Computed values

VBaAs2O8 (space group C2/m, no. 12), under biaxial strain of +1% in the (001) plane / DFT-r2SCAN / volume: 15 Å³/atom [lab value: unstrained VBaAs2O8 (P21/c): volume 13.99 Å³/atom (diffraction)]
COSe (space group R3m, no. 160), under biaxial strain of +3% in the (10-10) plane / SevenNet-l3i5+D3(BJ) (machine-learned potential) / volume: 28 Å³/atom
hafnia (space group Pa-3, no. 205) / PET-OMAD-S (machine-learned potential) / volume: 11 Å³/atom [lab value: HfO2 (P21/c): volume 11.53 Å³/atom (diffraction)]
Sc4Si5Ge3 (space group Cm, no. 8) / DFT-HSE06 / volume: 17 Å³/atom
SnGeO4 (space group Cmmm, no. 65), under biaxial strain of -1.2% in the (100) plane / TPSS / volume: 11 Å³/atom
In2GaAlP4 (space group R3m), +0.8% biaxial strain in the (0001) plane / PET-OMAD-S (machine-learned potential) / volume: 23 Å³/atom
cubic perovskite potassium niobium oxide, under uniaxial strain of +1% in the [001] direction / DFT-r2SCAN / volume: 13 Å³/atom [lab value: unstrained KNbO3 (P4mm): volume 12.98 Å³/atom (diffraction)]
silver thioarsenate (space group Pmn21, no. 31), under biaxial strain of +2% in the (100) plane / DFT-HSE06 / volume: 23 Å³/atom [lab value: unstrained Ag3AsS4 (Pmn21): volume 22.33 Å³/atom (diffraction)]
Ba4SnGeBi4 (space group Cm, no. 8) / DFT-PBEsol / volume: 37 Å³/atom
GaHf4O8 (space group F-43m, no. 216) / HSE03 / volume: 15 Å³/atom
NiIrSi (space group P4/nmm, no. 129) / r²SCAN-L / volume: 12 Å³/atom
inverse perovskite InSc3N / r²SCAN-L / volume: 18 Å³/atom [lab value: volume 17.60 Å³/atom (diffraction)]
AlGaIn2Se4 (space group I-4, no. 82) / DFT-r2SCAN / volume: 28 Å³/atom
TaNa3Se3Te (space group Cmc21, no. 36) / DFT-r2SCAN / volume: 28 Å³/atom
CoSc4 (space group I4/m, no. 87) / PET-OMat-S (machine-learned potential) / volume: 21 Å³/atom
B2AsBi (space group R3m) / DFT-r2SCAN / volume: 17 Å³/atom
ZrAg3S4 (space group P-43m) / DFT-PBEsol / volume: 27 Å³/atom
Sr2Ra2SiGe (space group P-4m2, no. 115) / PET-MAD-S 1.6 (machine-learned potential) / volume: 41 Å³/atom
Co2ScC (space group P6222, no. 180), under uniaxial strain of +1.2% in the [1-100] direction / DFT-PBEsol / volume: 11 Å³/atom
LiNbO3-type magnesium metatitanate (space group R3c, no. 161), under uniaxial strain of +1.5% in the [1-100] direction / DFT-HSE06 / volume: 10 Å³/atom [lab value: unstrained MgTiO3 (R-3): volume 10.26 Å³/atom (diffraction)]
Pt4WMo (space group C2/m, no. 12), under biaxial strain of -0.8% in the (100) plane / PET-MAD-S 1.6 (machine-learned potential) / volume: 15 Å³/atom
InNiZrLi (space group P4222, no. 93) / DFT-r2SCAN / volume: 17 Å³/atom
NbW3Si8 (space group Cmmm, no. 65) / DFT-r2SCAN / volume: 14 Å³/atom
Al2MgSe2S2 (space group C2, no. 5) / DFT-HSE06 / volume: 24 Å³/atom